compound; symmetry; case; functional; remark; result; measured
Ga2In4PAs5; C2; -; HSE06; -; "calculated widest gap near the Fermi level 0.706 eV; calculated gap between filled and empty levels 0.706 eV"; -
magnesium metagermanate ilmenite; -; magnesium-site cobalt, dopant: Co, 12.5%; HSE06; -; "calculated widest gap near the Fermi level 4.733 eV; calculated gap between filled and empty levels 4.733 eV; net spin moment of the cell 3 μB; largest spin moment on one atom 2.670 μB"; undoped MgGeO3 (Pbca): optical gap 5.68 eV (polycrystal, 295 K, diffuse reflectance)
MoNa5NO4; Cmcm; nitrogen-site phosphorus, substituted fraction x = 1/4; RS-DDH; -; "calculated widest gap near the Fermi level 4.485 eV; calculated gap between filled and empty levels 4.485 eV"; -
ordered In0.75Al0.25As; Amm2; indium-site lead (site 1 of 2), substituted fraction x = 1/12; HSE06; -; "calculated widest gap near the Fermi level 0.334 eV; calculated gap between filled and empty levels 0.000 eV"; -
MgPbSSe; P-6m2; neutral Se-on-Pb antisite, 32-atom cell; HSE06; -; "calculated widest gap near the Fermi level 1.187 eV; calculated gap between filled and empty levels 1.187 eV"; -
GaRbH2; Pnma; rubidium-site barium, substituted fraction x = 1/16; HSE06; doubtful: the k-mesh, or the interpolation on it, may be too coarse; calculated widest gap near the Fermi level 1.913 eV; -
potassium lutetium tungstate (KLuW2O8); C2/c; neutral native potassium interstitial, 24-atom supercell; HSE06; doubtful: the run may have ended in a false, metastable or unconverged electronic or spin state; "calculated widest gap near the Fermi level 4.029 eV; calculated gap between filled and empty levels 0.000 eV"; -
tin niobate (SnNb2O6); C2/c; niobium-site vanadium, substituted fraction x = 1/8; HSE06; -; "calculated widest gap near the Fermi level 2.165 eV; calculated gap between filled and empty levels 2.165 eV"; undoped SnNb2O6 (C2/c): optical gap 2.3 eV (powder, diffuse reflectance)
MgCd3Hg2Te6; P3m1; neutral Te-on-Cd antisite (site 3 of 3), 36-atom cell; HSE06; -; "calculated widest gap near the Fermi level 0.790 eV; calculated gap between filled and empty levels 0.790 eV"; -
ordered InP0.75As0.25; Pm; -; r²SCAN+rVV10; -; "calculated widest gap near the Fermi level 0.758 eV; calculated gap between filled and empty levels 0.758 eV"; -
Zn2AcPN4; I-42m; nitrogen-site arsenic, substituted fraction x = 1/16; HSE06; -; "calculated widest gap near the Fermi level 2.570 eV; calculated gap between filled and empty levels 2.570 eV"; -
molybdenum tetrabromide (MoBr4); C2/m; neutral vacant bromine site (site 2 of 3), 30-atom supercell; HISS; -; "calculated widest gap near the Fermi level 0.500 eV; calculated gap between filled and empty levels 0.500 eV; net spin moment of the cell 7 μB; largest spin moment on one atom 1.248 μB"; -